Q: What does r2SCAN give for PbInSb in P6$_{3}$mc?
A: The calculated band gap is 0.00 eV.

Task: estimate the HSE06 result for Zn$_{3}$BeS$_{4}$ in R3m (+0.8% axial strain in the [1$\bar{1}$00] direction).
Answer: calculated band gap 3.80 eV

Q: What does HISS+SOC give for Al$_{4}$NiLaGe$_{2}$ in R$\bar{3}$m (+2% (0001) biaxial strain, out-of-plane dimension fixed)?
A: The calculated band gap is 0.00 eV.

Task: estimate the HSE06 result for AgPS in Pnma (-1.2% (001) biaxial strain).
Answer: calculated band gap 0.91 eV

Task: estimate the HSE06 result for HfLi$_{2}$CaSrSe$_{5}$ in Cm.
Answer: calculated band gap 1.48 eV

Task: estimate the PBEsol result for Mn$_{3}$Si in P4/mmm.
Answer: calculated band gap 0.00 eV
As measured, Mn3Si (Fm-3m) has a band gap of 0 eV (a metal, no gap).

Q: What does RS-DDH give for ZnTeO$_{4}$ in P2/c (8 GPa)?
A: The calculated band gap is 3.63 eV.

Task: estimate the GW (G₀W₀@r2SCAN) result for TlSrClBr$_{2}$ in P2$_{1}$/m.
Answer: calculated band gap 5.36 eV

Task: estimate the DD-RSH-CAM+SOC result for Sr2Au2AsPO8 in Amm2.
Answer: calculated band gap 4.19 eV

Q: What does PBEsol+SOC give for Pd$_{2}$NbTi$_{3}$ in P4/mmm?
A: The calculated band gap is 0.00 eV.

Q: What does HSE06 give for Lu$_{8}$Si$_{5}$C in I$\bar{4}$?
A: The calculated band gap is 0.00 eV.

Q: What does MS2 give for InSb$_{2}$ in P$\bar{3}$m1?
A: The calculated band gap is 0.00 eV.

Task: estimate the revPBE0 result for SnCdCu$_{2}$Te$_{4}$ in I$\bar{4}$2m (under uniaxial strain of +1.6% in the [001] direction, other dimensions fixed).
Answer: calculated band gap 1.33 eV

Task: estimate the HSE06 result for Al$_{2}$GaScN$_{4}$ in Cmmm (12 GPa).
Answer: calculated band gap 3.47 eV

Task: estimate the PBEsol+DMFT result for Ir$_{2}$FeMn in I$\bar{4}$m2.
Answer: calculated band gap 0.00 eV

Task: estimate the HSEsol result for LaScPt2Zn in I-4m2 (-1.5% biaxial strain in the (001) plane).
Answer: calculated band gap 0.00 eV

Q: What does B1WC give for MgZnHgO3 in P2/m (+1% uniaxial strain along [001])?
A: The calculated band gap is 2.12 eV.

Task: estimate the HSE06 result for AlLuO$_{3}$ in P2$_{1}$/m.
Answer: calculated band gap 5.51 eV

Task: estimate the r2SCAN result for GaZn$_{2}$Zr$_{2}$Ge in P$\bar{6}$m2.
Answer: calculated band gap 0.00 eV

Q: What does r2SCAN+D4 give for Cs2LiTlCl6 in Fm-3m?
A: The calculated band gap is 2.05 eV.

Q: What does HSE06+D3(BJ) give for Cu$_{2}$SbPS$_{8}$ in C2?
A: The calculated band gap is 1.53 eV.

Task: estimate the OFR2 result for ordered CaS$_{0.5}$Se$_{0.5}$ in R$\bar{3}$m.
Answer: calculated band gap 2.25 eV

Q: What does HSE06 give for CuAg$_{2}$SbS$_{4}$ in I$\bar{4}$2m?
A: The calculated band gap is 0.68 eV.

Q: What does M05 give for Sr2CdPAs in P21/m (remark: doubtful: a reported test of magnetic order or of stability may not show what is said of it)?
A: The calculated band gap is 2.42 eV.

Task: estimate the GW (G₀W₀@HSE06) result for ordered In$_{0.8}$Al$_{0.2}$As in I$\bar{4}$ (at the lattice parameters of In$_{4}$AlP$_{5}$).
Answer: calculated band gap 1.64 eV

Q: What does optPBE-vdW give for MgHg2Zn3S6 in P3m1?
A: The calculated band gap is 0.67 eV.

Task: estimate the LDA result for SrPbCu2O2S2 in P3m1.
Answer: calculated band gap 0.00 eV

Task: estimate the PBEsol+D3(BJ) result for Al3PAs2 in I-4m2 (at 2 GPa).
Answer: calculated band gap 1.24 eV

Q: What does HSE06 give for AuCu$_{2}$Pt$_{6}$La$_{3}$ in C2/m?
A: The calculated band gap is 0.00 eV.

Q: What does HSE06 give for AuTa$_{4}$ in Fmmm (-3% (010) biaxial strain)?
A: The calculated band gap is 0.00 eV.

Task: estimate the PBEsol result for GaTiSb in P4/nmm.
Answer: calculated band gap 0.00 eV

Task: estimate the HSE03 result for VB$_{3}$ in R$\bar{3}$m.
Answer: calculated band gap 0.00 eV